First-principles data

Within DFT (PBE), spinel Sn3N4 is found to have a formation energy from the elements of 0.25 eV atom⁻¹.

In the lab, Sc2O3 (Ia-3) shows a bulk modulus of 198 GPa (single crystal, equation of state). Within DFT (PBEsol), cubic Sc2O3 [Ia-3, #206] is found to have a bulk elastic modulus of 179 GPa.

Experiment gives SrAl2O4 (P21) a formation enthalpy of -2338.9 kJ/mol (298 K). α-SrAl2O4 was studied in optB86b-vdW, where its formation energy from the elements equals -3.23 eV atom⁻¹.

rubidium-intercalated graphite (RbC8) was studied in vdW-DF3-opt2, where its atomic volume equals 13.2 Å^3/atom.

NaV2O4 [C2/c] was studied in rVV10, where its spin magnetic moment of V equals 1.05 μB.

Within MS2, HoAu3 [Pmmn, #59] is found to have a formation energy from the elements of -0.71 eV atom⁻¹.

In the lab, PbS (Fm-3m) shows a C44 of 23 GPa (300 K). galena (PbS) [Fm-3m] was studied in hybrid DFT (HSE06), where its elastic stiffness c33 equals 138 GPa, its elastic stiffness c44 equals 21.8 GPa and its elastic stiffness c66 equals 21.8 GPa.

Measurements on CsAg5Te3 (P42/mnm) find a volume of 27.51 Å³/atom (diffraction). CsAg5Te3 [P42/mnm, #136] was studied in RPBE, where its atomic volume equals 31.0 Å^3/atom.

When Y2S3 (P21/m) is measured, the volume is 23.57 Å³/atom (293 K, diffraction). Within DFT (PBEsol), δ-Y2S3 is found to have an atomic volume of 23.0 Å^3/atom.

Experiment gives GaV4S8 (F-43m) a = 9.661 Å (300 K, X-ray powder diffraction). Within OFR2, cubic GaV4S8 is found to have a unit-cell parameter a of 9.581 Å.

Experimentally, FeB (Pnma) has a saturation moment per atom of 0.56 μB (extrapolated to 0 K). Within revPBE+D3, β-FeB [Pnma] is found to have a total magnetic moment per atom of 0.57 μB/atom.

In experiments on EuB6 (Pm-3m), the volume is 10.51 Å³/atom (diffraction). Within DFT (PBEsol), EuB6 [Pm-3m, #221] is found to have an atomic volume of 10.0 Å^3/atom.

Na3Sn2ClF6 [R-3c, #167] (geometry optimized with r2SCAN) was studied in r2SCAN0, where its calculated minimum direct band gap equals 5.44 eV.

LaPdBi [F-43m, #216] was studied in hybrid DFT (HSE06), where its atomic volume equals 27.5 Å^3/atom.

In experiments on Cs2TeBr6 (Fm-3m), a = 10.873 Å (diffraction). Within PBE+D3, vacancy-ordered double perovskite Cs2TeBr6 is found to have a unit-cell parameter a of 10.975 Å.

In experiments on Ru2TiGe (Fm-3m), a = 6.034 Å (polycrystal, 300 K, powder X-ray diffraction). Within vdW-DF2, Heusler alloy Ru2TiGe is found to have a unit-cell parameter a of 6.223 Å.